Simulation summary

crystal; symmetry; case; functional; remark; result; measured
Au4InSb; #216; -; MACE-MPA-0 (machine-learned potential); -; lowest q = 0 optical phonon frequency ν_opt (minus sign if imaginary) -40.53 cm⁻¹; -
NaLiFe2F6; #38; uniaxial strain ε = +2% along [001]; DFT (LDA); -; magnetization M 0.80 μB per atom; -
InGaAl2O6; #146; -; DFT-PBE; -; calculated electronic band gap 3.25 eV; -
TiAl; Pmmm; P4/mmm order; DFT-PBE; -; "cell length a 2.821 angstrom; cell parameter along the b axis 4.071 angstrom; cell length c 8.482 angstrom; volumetric mass density 3.829 g/cc; nearest-neighbor distance averaged over all atoms 2.821 angstrom"; TiAl (P4/mmm): density = 3.91 g/cm³
rutile HfO2; #136; -; DFT-PBEsol; -; volume per atom 12.4 Å³ per atom; HfO2 (P21/c): volume = 11.53 Å³/atom (diffraction)
Y2ScInN4; #8; ε = -2.25% along [100], all other strain components zero; DFT (LDA); -; average electron effective mass 0.36 m0; -
Zn2InAl3O8; #166; -; DFT-PBEsol; -; average electron effective mass 0.30 m0; -
hexagonal KLiSO4; -; -; MACE-MPA-0 (machine-learned potential); -; formation enthalpy -2.06 eV/atom; -
Fe2Co2N; #123; (001)-plane biaxial strain: +1.6%, cell clamped out of plane; DFT-PBE; -; "electronic density of states near the Fermi level (within about 0.2 eV) 0.919 states/eV per atom; near-E_F spin polarization -62.46 %; maximum spin magnetic moment on a single atom 2.304 μB; strain-induced change in total energy 7.431 meV/atom; mean in-plane stress (negative in compression) 6.761 GPa"; -
MoRu4; P-6m2; -1% biaxial strain in the (0001) plane; WC; -; electronic density of states near the Fermi level (within about 0.2 eV) 0.937 states/eV per atom; -
ScInAl2N4; #1; ordered P1 structure with 56% unlike-atom pairs; DFT-PBEsol; doubtful: it includes the strain energy of another functional's geometry; energy relative to the Pm ordering -9.088 meV/atom; -
wurtzite GaP; #186; -; HSE03; -; calculated minimum direct band gap 1.902 eV; GaP (P63mc): band gap = 2.19 eV (nanostructure, film, 10 K, photoluminescence excitation)
Ge7C; C2/m; -; PET-OMAD-S (machine-learned potential); -; elastic Debye temperature θ_D 358.8 K; -
cubic ReO3; Pm-3m; +1% uniaxial strain along [001]; DFT-r2SCAN; -; "average band velocity magnitude at E_F 8.691 10⁵ m/s; strain-induced change in total energy 2.370 meV/atom; uniaxial tensile stress (negative in compression) 6.073 GPa"; -
rhombohedral LaFeO3; #167; -3% biaxial strain parallel to (0001); DFT-PBE; -; magnetization M 0.00 μB per atom; unstrained LaFeO3 (orthorhombic perovskite, Pnma): saturation moment per atom = 0.0088 μB (single crystal, in a saturating field, weak ferromagnetic moment of canted antiferromagnet, bulk)
CrSi2; #225; -; PET-OMat-S (machine-learned potential); without LO-TO splitting; maximum zone-center phonon frequency (no LO-TO splitting) 309 cm⁻¹; CrSi2 (P6422): highest zone-centre phonon = 456 cm⁻¹ (single crystal, 295 K, circularly polarised Raman)
Co6HfZr2Si6; #12; -1.6% biaxial strain parallel to (001); DFT-r2SCAN; -; "electronic density of states near the Fermi level (within about 0.4 eV) 0.461 states/eV per atom; strain-induced change in total energy 9.349 meV/atom; mean in-plane stress (negative in compression) -7.212 GPa"; -
SnSi4C5; R3m; +0.8% uniaxial strain along [0001]; DFT-PBE; -; "harmonic mean of the directional hole effective masses 0.602 m0; strain-induced change in total energy 1.031 meV/atom; uniaxial tensile stress (negative in compression) 3.645 GPa"; -
ordered Cd0.75Zn0.25Br2; -; freestanding sheet; HSE06@PBE; -; electron affinity χ 3.10 eV; -
Sr2PdO3; #71; uniaxial strain ε = -1% along [001]; DFT-r2SCAN; -; "cell length a 3.552 angstrom; cell parameter along the b axis 4.011 angstrom; cell length c 12.70 angstrom; volumetric mass density 6.053 g/cc; nearest-neighbor distance averaged over all atoms 2.162 angstrom; shortest bond length from O to its first coordination sphere 2.005 angstrom"; "Sr2PdO3 (Immm): a = 3.539, b = 3.985, c = 12.847 Å (diffraction, on the paper's own axes); unstrained Sr2PdO3 (Immm): density = 6.06 g/cm³ (X-ray density, X-ray powder diffraction)"
InAlO3; #155; -; MACE-MPA-0 (machine-learned potential); without LO-TO splitting; maximum zone-center phonon frequency (no LO-TO splitting) 654 cm⁻¹; -
PdNiSi; #216; -; DFT-r2SCAN; -; "electronic density of states near the Fermi level (within about 0.2 eV) 0.558 states/eV per atom; average band velocity magnitude at E_F 7.269 10⁵ m/s"; -
TiTa; Cmmm; -; DFT-PBEsol; -; "DOS at the Fermi level 1.734 states/eV per atom; average band velocity magnitude at E_F 3.696 10⁵ m/s; isotropic shear modulus μ (Hill approximation) 43.04 GPa; Hill Young's modulus E_H 118.4 GPa; Poisson's ratio (Voigt–Reuss–Hill average) 0.376; isotropic aggregate V_P 4.405 km s⁻¹"; -
ZrTe2; #205; -; PBE+D2; doubtful: it includes the strain energy of another functional's geometry; energy relative to the 1T phase 324.4 meV/atom; -
PdCo3; #123; -; DFT-PBEsol; -; calculated electronic band gap 0.00 eV; -
HfZrGeO6; #156; -; DFT-PBEsol; -; average electron effective mass 1.05 m0; -
Sr2ZrTiO6; Amm2; -; DFT (LDA); -; calculated electronic band gap 2.71 eV; -
NiAs-type CoSb; #194; -; PET-OMat-S (machine-learned potential); -; volume per atom 16.9 Å³ per atom; volume = 16.79 Å³/atom (diffraction)
MgGeN2; #166; uniaxial strain ε = -1.6% along [0001]; DFT-PBE; -; "lowest q = 0 optical phonon frequency ν_opt (minus sign if imaginary) 210.7 cm⁻¹; orientationally averaged electronic relative permittivity ε_r,∞ 6.326; long-wavelength index of refraction (isotropic average) 2.515; optical anisotropy Δn (n_e − n_o) -0.239"; -
In3Ga2AlAs6; #156; -; DFT-r2SCAN; -; compression modulus 64 GPa; -
AuCoSn2; P3m1; +0.5% biaxial strain in the (0001) plane; DFT-r2SCAN; doubtful: the average over energy may be far from the value at the Fermi level itself, and can even change the other way; electronic density of states near the Fermi level (within about 0.4 eV) 0.626 states/eV per atom; -
HgTe2I; Pmma; -; DFT-PBEsol; -; formation enthalpy -0.12 eV/atom; -